[RPBE] TlAlPAs (P3m1, no. 156): atomic volume = 26.5 Å^3/atom
[CHGNet 0.3.0 (machine-learned potential)] AlCu (R-3m, no. 166): atomic volume = 14.0 Å^3/atom [experiment: AlCu (C2/m): volume 14.03 Å³/atom (diffraction)]
[PET-OMat-S (machine-learned potential)] cubic BaTiO3, -1.2% biaxial strain in the (111) plane: atomic volume = 12.9 Å^3/atom [experiment: unstrained BaTiO3 (Pm-3m): volume 12.87 Å³/atom (diffraction)]
[vdW-DF-C09] ordered Mg0.5Zn0.5O (Ima2, no. 46): atomic volume = 12.0 Å^3/atom